Compound, Space group, Case, observed, Theory, Result
Zr3Tc2Hg, P4/mmm, -, -, r²SCAN, volume per atom 19.1 Å^3/atom
ScBeSi, P4/nmm, -, -, anisotropic Eliashberg theory in PBEsol, anisotropic Eliashberg Tc 0.8 K
GaAgRb2F6, Fm-3m, -, -, HSE06, net spin moment 0.00 μ_B/atom
Mn2NiF6, R3, -, -, PBE+U, volume per atom 14.4 Å^3/atom
NbNaI2Cl6, P-1, -, -, r²SCAN, high-frequency dielectric constant ε∞ 4.43
Na2UO4, Pbam, temperature: 300, -, r²SCAN, "Γ_4ph/Γ_total of heat-carrying phonons at 300 K (r2SCAN, BTE) 15 %; mean free path above which phonons carry half of the heat at 300 K (Boltzmann transport, r²SCAN) 14.0 nm"
TaSiAs, P4/nmm, -, "TaSiAs (P4/nmm): resistivity = 398 μΩ cm (nanostructure, 725 nm, 300 K, four-terminal resistance)", PBEsol, resistivity ρ at 300 K 37.8 μΩ cm
SnAgF5, I-4, -, -, "an independent-particle absorption spectrum (r²SCAN+rVV10, shifted to HSE06's gap)", independent-particle electronic dielectric constant 2.30; Vd 47.7; variation of the optical absorption onset with polarisation 0.14 eV; computed offset of the absorption edge above Eg 0.35 eV
Mg2Ba2LiSb3, P63/mmc, -, -, r²SCAN+rVV10, net spin moment 0.00 μ_B/atom
Rh3YSi2, Cccm, -, -, r²SCAN+rVV10, density ρ 8.05 g/cm^3; ΔE vs. competing phases 17 meV atom⁻¹; atomization energy per atom 6.35 eV/atom; DOS(EF) 0.21 per eV per atom
CdXe3, P63/mmc, -, -, r²SCAN+rVV10, density ρ 3.87 g/cm^3; ΔE vs. competing phases 279 meV atom⁻¹; atomization energy per atom 0.18 eV/atom
SnZnNa2S4, I-42m, -, -, "r²SCAN+rVV10, fully quasi-harmonic", fully quasi-harmonic mean linear thermal expansivity at T = 300 K computed with r2SCAN 38.1 ppm/°C